First-principles data

We ran DFT-LDA on Pb2AlNbO6 (space group #25) (-0.75% (001) biaxial strain) and found that its longest distance from Al to its first shell of neighbours is 2.030 Å and its strain normal to the (001) plane is 0.684 %.
We ran HSE06@PBE on TaNbO5 (space group #6) and found that its computed band gap is 3.60 eV.
We ran AM05 on SrPbP (space group P-6m2) and found that its density of states within about 0.2 eV of the Fermi level is 0.350 states/eV per atom and its mean Fermi velocity is 6.440 10⁵ m/s.
When Pt6Ge2Si (space group #174) (-2.4% equibiaxial strain in (11-20), other strain components zero) is calculated with AM05, the density of states within about 0.2 eV of the Fermi level is 0.193 states/eV per atom.
We ran r2SCAN meta-GGA on an isolated sheet of HfZrS4 (+2.4% uniaxial strain along the shortest lattice vector) and found that its ionization energy is 6.77 eV.
When GeGa2Sb2Te7 (space group #164) is calculated with rev-vdW-DF2, the density is 6.426 g/cm³, the mean distance to the nearest neighbour is 2.925 Å, the lattice constant a is 4.186 Å, the lattice constant c is 22.97 Å and the mean distance from the Ga site to its 6 nearest neighbours is 2.907 Å.
When InGaSeTe (space group #164) (+2% equibiaxial strain in (0001), other strain components zero) is calculated with MACE-MPA-0+D3(BJ) (machine-learned potential), the lowest optical phonon at the zone centre (negative if imaginary) is 16.06 cm⁻¹.
We ran DFT (PBEsol) on TiO2-II and found that its lattice constant a is 4.541 Å, its lattice constant b is 5.498 Å, its lattice constant c is 4.886 Å, its density is 4.349 g/cm³, its mean distance to the nearest neighbour is 1.871 Å and its shortest distance from Ti to its first shell of neighbours is 1.871 Å. In the lab, it shows a = 4.531, b = 5.501, c = 4.906 Å (powder, on the paper's own axes) and a density of 4.37 g/cm³ (srilankite).
We ran DFT (PBE) on MnCuZnAl (space group #99) (sheared by +3.38% between the [100] and [001] axes) and found that its net moment is 0.60 μB/atom.
When B2 NbRu (space group Pm-3m) is calculated with DFT (PBE), the density is 10.10 g/cm³, the mean distance to the nearest neighbour is 2.746 Å, the lattice constant a is 3.171 Å and the mean distance from the Nb site to its 8 nearest neighbours is 2.746 Å. Experiment gives it a = 3.176 Å (β austenite, B2, high-temperature phase).
When Y3Sc2InN6 (space group #156) is calculated with HSE06 hybrid DFT, the computed band gap is 1.47 eV.
When GeSi3O8 (space group #71) is calculated with r²SCAN+rVV10, the computed smallest direct gap is 4.477 eV.
We ran DFT (PBE) on InGa2N3 (space group #44) and found that its computed smallest direct gap is 0.566 eV.
We ran PBE+U on ErGdFe4 (space group P-3m1) and found that its volume is 16.2 Å³/atom.
When TlInBi2 (space group #123) is calculated with DFT (PBEsol), the volume is 29.3 Å³/atom.
We ran DFT (PBE) on ScAlGa2N4 (space group #160) (+1.6% (0001) biaxial strain) and found that its static permittivity is 78.4.
We ran DFT-LDA on a sheet of CdTeMoO6 (+1.5% uniaxial strain in its plane, at right angles to a shortest lattice vector) and found that its computed smallest direct gap is 3.091 eV.
We ran DFT (PBEsol) on Al4PAs2Sb (space group #160) and found that its volume is 23.8 Å³/atom.
We ran PET-OMAD-S (machine-learned potential) on Y2In3GaN6 (space group Pmm2) (at 4 GPa) and found that its volume is 12.5 Å³/atom.
We ran DFT (PBE) on Cu2H2OS (space group Pm) (+1.6% biaxial strain in the (001) plane) and found that its computed band gap is 0.00 eV.
We ran DFT (PBE) on HfMoWTiO8 (space group #47) and found that its volume is 11.7 Å³/atom.
We ran PET-OMat-S (machine-learned potential) on Li2FeTe2 (space group #115) (remark: not the ground state) and found that its elastic constant C44 is 8.95 GPa, its Poisson's ratio (Hill average) is 0.296, its longitudinal speed of sound in a polycrystal is 3.100 km/s, its transverse speed of sound in a polycrystal is 1.667 km/s and its elastic Debye temperature is 187.4 K.
When VW2NbS8 (space group P3m1) (+2.25% biaxial strain in the (0001) plane, other dimensions held) is calculated with vdW-DF2 (remark: doubtful: the average over energy may be far from the value at the Fermi level itself, and can even change the other way), the density of states within about 0.4 eV of the Fermi level is 0.305 states/eV per atom and the spin polarisation near the Fermi level is -14.42 %.
When InAlPSb (space group #156) (+0.75% (11-20) biaxial strain) is calculated with DFT (PBEsol), the computed band gap is 0.00 eV.